First-principles data

With revPBE+D3, we obtain for 1T-zirconium disulfide [P-3m1, #164] a cell parameter a of 3.611 Å and a c-axis lattice parameter of 5.572 Å. Experimentally, it has a = 3.662, c = 5.813 Å (octahedral coordination). Calculations on potassium hydroxide [P2₁/c, #14] with optB88-vdW yield a cell parameter a of 5.623 Å, a length of lattice vector b of 3.938 Å, a c-axis lattice parameter of 7.849 Å and a unit-cell angle β of 110.67 deg. In the lab, KOH (P21/c) shows a = 5.947 Å (77 K, neutron powder diffraction, on the paper's own axes). Calculations on rubidium carbonate [P2₁/c, #14] with BLYP (remark: it relaxed far from the starting structure) yield a cell parameter a of 6.055 Å, a length of lattice vector b of 10.269 Å, a c-axis lattice parameter of 7.829 Å and a unit-cell angle β of 92.87 deg. Calculations on Ba₂GdInTe₅ [Cmc2₁, #36] with r²SCAN+D4 yield a cell parameter a of 4.567 Å, a length of lattice vector b of 20.366 Å and a c-axis lattice parameter of 14.242 Å. Experimentally, it has a = 4.501, b = 20.064, c = 14.078 Å (153 K, diffraction, on the paper's own axes). Calculations on Ni₂ZrAl [Fm-3m, #225] with DFT (r2SCAN) yield a cell parameter a of 6.089 Å. As measured, Ni2ZrAl (Fm-3m) has a = 6.12 Å. Calculations on bcc Fe [Im-3m] with PBE+D3 yield a cell parameter a of 2.807 Å. Experimentally, it has a = 2.87 Å (α). Calculations on YNiSb [F-43m] with revPBE+D3 yield a cell parameter a of 6.251 Å. In experiments on YNiSb (F-43m), a = 6.312 Å (diffraction). With vdW-DF-cx, we obtain for LiCrGe₂O₆ pyroxene a cell parameter a of 9.597 Å, a length of lattice vector b of 8.689 Å, a c-axis lattice parameter of 5.321 Å and a unit-cell angle β of 103.08 deg. Measurements on LiCrGe2O6 (P21/c) find a = 9.792, b = 8.715, c = 5.335 Å (monoclinic pyroxene, low-temperature, 2 K, neutron powder diffraction, on the paper's own axes). With optB86b-vdW, we obtain for rocksalt calcium oxide a cell parameter a of 4.786 Å. When CaO (Fm-3m) is measured, a = 4.81 Å (cubic, powder, 298 K, X-ray diffraction). Calculations on beta-beryllium iodide with AM05 (remark: it relaxed far from the starting structure) yield a cell parameter a of 13.378 Å and a c-axis lattice parameter of 21.126 Å. Experiment gives it a = 12.19, c = 21.325 Å (diffraction). With optB86b-vdW, we obtain for disilicon dinitride oxide [Cmc2₁, #36] a cell parameter a of 8.927 Å, a length of lattice vector b of 5.503 Å and a c-axis lattice parameter of 4.871 Å. Measurements on it find a = 8.843, b = 5.473, c = 4.835 Å (diffraction, on the paper's own axes). Calculations on Ag₈SiS₆ [Pna2₁, #33] with revPBE+D3 (remark: it relaxed far from the starting structure) yield a cell parameter a of 14.816 Å, a length of lattice vector b of 7.228 Å and a c-axis lattice parameter of 10.421 Å. Measurements on Ag8SiS6 (Pna21) find a = 15.024, b = 7.428, c = 10.533 Å (diffraction, on the paper's own axes).